zinc-blende HgSe (F-43m), at 0.5 GPa | GGA-PBE (remark: without LO-TO splitting) | highest zone-center phonon frequency 115 cm⁻¹ [expt.: HgSe (F-43m) at ambient pressure: highest zone-centre phonon 133 cm⁻¹ (90 K, Raman scattering)]
In$_2$PAs (R3m, No. 160) | PW91 | volume 27.7 Å³ per atom
NiWO4 (P2/c), spins alternating (100) planes | vdW-DF | volume 11.3 Å³ per atom [expt.: NiWO4 (P2/c): volume 10.65 Å³/atom (diffraction)]
Al2SeS (P-6m2) | PBE+D3(BJ) | lattice constant a 3.636 Å | lattice constant c 15.99 Å | density 2.994 g/cm³ | mean distance to the nearest neighbour 2.382 Å | shortest distance from S to its first shell of neighbours 2.337 Å | longest distance from S to its first shell of neighbours 2.337 Å
CuAg$_2$AuSn$_2$ (P$\bar{3}$m1, No. 164) | GGA-PBE | formation energy 0.09 eV per atom
TaGeSi (P3$_2$12, No. 153) | GGA-PBEsol | lattice constant a 4.853 Å | lattice constant c 6.645 Å | density 10.35 g/cm³ | mean distance to the nearest neighbour 2.609 Å | shortest distance from Ta to its first shell of neighbours 2.629 Å | longest distance from Ta to its first shell of neighbours 2.858 Å
RuIrGa$_2$ (P4/mmm, No. 123) | DFT-LDA | density 13.55 g/cm³ | mean distance to the nearest neighbour 2.569 Å | lattice constant a 2.977 Å | lattice constant c 5.983 Å | mean distance from the Ir site to its 14 nearest neighbours 2.769 Å
InAl$_6$P$_5$As$_2$ (Imm2, No. 44) | GGA-PBEsol | volume 21.8 Å³ per atom
VTe$_2$, sheet | r²SCAN (remark: doubtful) | net magnetic moment 0.44 μB per atom
AuTe2I (Pmma), -1.2% biaxial strain in the (001) plane | GGA-PBE (remark: doubtful) | density of states within about 0.2 eV of the Fermi level 0.125 states/eV per atom
Cd2HgZnSe4 (P3m1) | r²SCAN+rVV10 | hole mass (harmonic mean over directions) 0.168 m_e
WMo (Cmmm, No. 65), under biaxial strain of -3% in the (001) plane | GGA-PBEsol | lowest optical phonon at the zone centre (negative if imaginary) 143.9 cm⁻¹
infinite-layer CaCuO$_2$, under biaxial strain of +1.2% in the (001) plane | PW91 | density of states within about 0.2 eV of the Fermi level 0.192 states/eV per atom | mean Fermi velocity 6.307 10⁵ m/s | energy relative to the unstrained cell 4.220 meV/atom | mean in-plane stress, positive in tension 4.910 GPa
ZrMo$_3$N$_4$ (P$\bar{3}$m1, No. 164), pressurized to 12 GPa | PET-OMat-S (machine-learned potential) | volume 10.2 Å³ per atom
Er (P6$_3$/mmc, No. 194) | GGA-PBEsol | net magnetic moment 2.25 μB per atom [expt.: saturation moment per atom 9.1 μB (0 K)]
MnFeO$_2$ (I4$_1$/amd, No. 141) | GGA-PBE | net magnetic moment 2.14 μB per atom